Simulation summary

According to DFT-r2SCAN, the (131) surface of Li2PbO3 [C2/c] has a surface energy of 0.72 J/m². At the r2SCAN+U level, SrMn2F6 [Pbcn] shows a shear modulus of 29 GPa and a Young's modulus of 76 GPa. At the DFT-r2SCAN level, NdMg$_2$FeO$_6$ [Pc] shows a formation enthalpy of -2.55 eV atom⁻¹. At the r2SCAN+U level, CuMn$_2$O$_5$ [C2/c] shows a mass per unit volume of 5.44 g/cc and a formation energy ΔE$_{cp}$ relative to the most competing phases of 82 meV per atom. At the AFQMC on cohesion (with the RPA's size correction) level, CsLiMgS$_2$ [I$\bar{4}$m2] shows an AFQMC cohesive energy of 3.638 eV atom⁻¹ and a relative correlation contribution to the cohesive energy of 31 %. According to DFT-r2SCAN, SrMn4O8 [P21/c] has a shear modulus of 59 GPa and a Young's modulus of 146 GPa. At the G0W0 with spin-orbit coupling level, SrBi$_2$O$_6$ [P$\bar{3}$1m] shows a computed energy band gap of 3.12 eV. Experiment gives SrBi2O6 (P-31m) an optical gap of 2.0 eV (diffuse reflectance). According to r2SCAN+rVV10, NaCaP$_3$O$_9$ [P$\bar{1}$] has a volume per atom of 12.2 Å^3/atom. According to r2SCAN+rVV10, CdInAsS [R3m] has a shear modulus of 23 GPa and a Young's modulus of 61 GPa. According to r2SCAN+rVV10, Li$_2$MgH$_4$ [P4$_1$22] has a mass per unit volume of 1.03 g/cc, a formation energy ΔE$_{cp}$ relative to the most competing phases of 13 meV per atom and a cohesion energy of 2.44 eV atom⁻¹. According to AFQMC on cohesion (against r2SCAN), MgZn$_2$P$_2$ [P$\bar{3}$m1] has a change in cohesive energy on going from DFT to auxiliary-field QMC of -0.10 eV atom⁻¹. At the DFT-r2SCAN level, AlSI [P2$_1$/m] shows a shear modulus of 6 GPa and a Young's modulus of 16 GPa. At the r2SCAN, harmonic level, D019 Co3Pt [P63/mmc] shows a lowest zone-center optical phonon frequency from r2SCAN (imaginary modes shown as negative) of 93 cm⁻¹, a max. phonon frequency at q = 0 (r2SCAN, without NAC) of 264 cm⁻¹, a r2SCAN minimum phonon frequency ω$_{min}$ over cell-doubling modes (< 0 if imaginary) of 67 cm⁻¹, a phonon ω$_{min}$ (r2SCAN, negative if imaginary, else 0) of 0 cm⁻¹, a phonon cutoff frequency from r2SCAN of 278 cm⁻¹ and a phonon DOS centroid (r2SCAN) of 190 cm⁻¹. According to the RPA on the volume (on r2SCAN's orbitals), 2H-MoTe$_2$ [P6$_3$/mmc] has a RPA atomic volume of 25.68 Å^3/atom. In the lab, MoTe2 (P63/mmc) shows a volume of 24.96 Å³/atom (diffraction). According to HSE06, with r2SCAN's spin-orbit correction, monoclinic Ga$_2$Se$_3$ has a computed band-gap energy (E$_g$) in the PV cell of 2.05 eV. In experiments on it, the band gap is 2.04 eV (β, 77 K, indirect, electroabsorption). At the DFT-PBEsol level, GdHg$_3$ [P6$_3$/mmc] (remark: the magnetic order is undecided) shows a net spin moment of 1.78 μB per atom.